## SrAuSi (I-4m2)
DFT (PBEsol) results
formation energy: -0.6 eV/atom

## NiPtSi (P3m1), uniaxial strain ∥ [1-100]: +3.6%
HSEsol results
calculated band gap: 0.0 eV
measured: unstrained NiPtSi (P-62m): band gap = 0 eV (metallic, no gap)

## Hf2CN4 (P-3m1)
DFT (r2SCAN) results
electron effective mass: 0.91 m_e

## MgLa2Y (I-4m2)
hybrid DFT (HSE06) results
formation energy: 0.0 eV/atom